Simulation summary

- BaW₆Br₃Cl₁₁ (No. 159): r2SCAN meta-GGA calculated E_gap 3.5 eV
- LiTlPbO₄ (No. 74): r2SCAN meta-GGA calculated E_gap 1.1 eV
- Cs₄CdBi₂ (No. 166): r2SCAN meta-GGA calculated E_gap 0.7 eV
- ordered CdGeAs₀.₅P₁.₅ (No. 17): G0W0 with spin-orbit coupling calculated E_gap 1.3 eV
- Li₂Ti₅Mo₃O₂₀ (No. 30): r²SCANh calculated E_gap 2.4 eV
- Na2CaTa2Nb2O8 (Amm2): HSE06 hybrid DFT calculated E_gap 2.1 eV
- Ag₂HgSiTe₄ (No. 121): HSE06 hybrid DFT calculated E_gap 0.7 eV
- YTh₃Si₈ (No. 115): DFT (PBEsol) calculated E_gap 0.0 eV
- SrAgTeF (No. 129): r2SCAN meta-GGA calculated E_gap 1.9 eV
- CaTaNbO₆ (No. 33): HSE06 hybrid DFT calculated E_gap 4.8 eV
- Ga₃O₄ (No. 12): HSE06 hybrid DFT calculated E_gap 3.6 eV
- Al7BN8 (Cm): HSE06 hybrid DFT calculated E_gap 5.1 eV
- TaVO₅ (No. 62): r2SCAN meta-GGA calculated E_gap 2.5 eV
- Ni₂(SeO₃)ClF (No. 19): r2SCAN meta-GGA calculated E_gap 2.5 eV
- ordered In₀.₇₅Ga₀.₂₅S (No. 6): DD-r²SCANH with spin-orbit coupling calculated E_gap 2.3 eV
- LiAlW2Si3N8 (Pmma): r2SCAN meta-GGA calculated E_gap 2.1 eV
- Ba2Mg4BiSb3 (P-3m1): HSE06 hybrid DFT calculated E_gap 1.3 eV
- Cs2Tl2NiSn2Te9 (Fmmm): r²SCAN+rVV10 calculated E_gap 0.3 eV
- Bi(IO₃)(SO₄) (bismuth iodate sulfate) (No. 14): DD-r²SCANH with spin-orbit coupling calculated E_gap 5.0 eV
- AgTaSi₂O₇ (No. 100): HSE06 hybrid DFT calculated E_gap 4.8 eV
- orthorhombic silicon(IV) sulfide: HSE06 hybrid DFT calculated E_gap 3.8 eV
- ZrSi₂O₆ (No. 15): HSE06 hybrid DFT calculated E_gap 6.8 eV
- Cs2CdSnTe4 (C2/c): HSE06 hybrid DFT calculated E_gap 1.4 eV
- delafossite-type CuNbN₂: HSE06 with spin-orbit coupling calculated E_gap 1.1 eV; vs observed: optical gap 1.3 eV (optical absorption onset)
- CuHg₂AlS₄ (No. 82): HSE06 hybrid DFT calculated E_gap 1.3 eV
- Sr₅Sb₂O₂ (No. 46): HSE06 hybrid DFT calculated E_gap 2.0 eV
- RhTa₁₃O₃₄ (No. 1): HSE06 hybrid DFT calculated E_gap 3.4 eV
- rhombohedral potassium metaniobate (No. 160): DD-RSH-CAM with spin-orbit coupling calculated E_gap 4.6 eV
- schafarzikite-type MgSb₂O₄: HSE06 hybrid DFT calculated E_gap 3.3 eV
- Cs₂PtC₁₈H₁₈Cl₆ (No. 164): HSE06 hybrid DFT calculated E_gap 1.4 eV
- TlCu2SbSe4 (P3121): r²SCAN+rVV10 calculated E_gap 0.2 eV
- Mg₃P₁₆Te₃ (No. 31): HSE06 hybrid DFT calculated E_gap 1.1 eV